Calculated properties

WN(10-10) surface [#194], t_film = 7.3 Å by DFT (PBE) => E_vac − EF 4.64 eV [experiment: WN (phase not stated): work function = 5 eV (capacitor top electrode material)]
HfCoIrSi2(110) surface [#67], t_film = 9.5 Å by WC (remark: doubtful) => E_vac − EF 4.74 eV
CaCd2P2 [#164], Zn replacing Cd, substitution level 1/12 by HSE03 => calculated largest energy gap near the Fermi level 1.594 eV, calculated electronic gap between occupied and empty levels 1.594 eV [experiment: undoped CaCd2P2 (P-3m1): band gap = 1.58 eV (powder, photoluminescence)]
MgZn5O6 [#5] by MACE-MPA-0 (machine-learned potential) => enthalpy of formation -1.77 eV atom⁻¹
SnGeO4 [Cmmm], (100) surface, 9.7 Å film by HSE06@PBE => calculated min. direct gap 2.154 eV
ordered BiBr0.5I2.5 [#8], neutral Br-on-I antisite defect (site 1 of 3), 24-atom supercell, elemental reference states by PBE+D3(BJ) => formation enthalpy -0.24 eV
NbWTe4 [P-6m2] by DFT (r2SCAN) (remark: doubtful: it includes the strain energy of another functional's geometry) => enthalpy of formation -0.31 eV atom⁻¹
Ba2SrTi3O9 [#99], Ni replacing Ti (site 1 of 3), substitution level 1/6 by DFT (PBEsol) => a 3.927 Å, unit-cell edge length c 11.75 Å, average distance from the impurity site to the 6 nearest atoms 1.924 Å, relative change in volume per atom -2.358 %
Al4GeO8 [C2/m], neutral Al vacancy (4-fold site), 26-atom cell by DFT (PBEsol) => total spin moment ms of the cell 3 μ_B, maximum local spin moment 0.545 μ_B
ZrTiS4 [P-3m1], neutral S vacancy (next to 3 Zr), 24-atom cell by PBE+rVV10L (remark: doubtful: the moment doesn't fit the electron count, so bands are partly filled on this k-mesh) => total spin moment ms of the cell 1.063 μ_B, maximum local spin moment 0.144 μ_B
CuRh3 [Pm-3m] by DFT (PBEsol) => enthalpy of formation 0.12 eV atom⁻¹
HfO2 [P42/nmc] by DFT (PBE) (remark: doubtful: it includes the strain energy of another functional's geometry) => enthalpy of formation -3.40 eV atom⁻¹ [experiment: HfO2 (phase not stated): formation enthalpy = -1094 kJ/mol]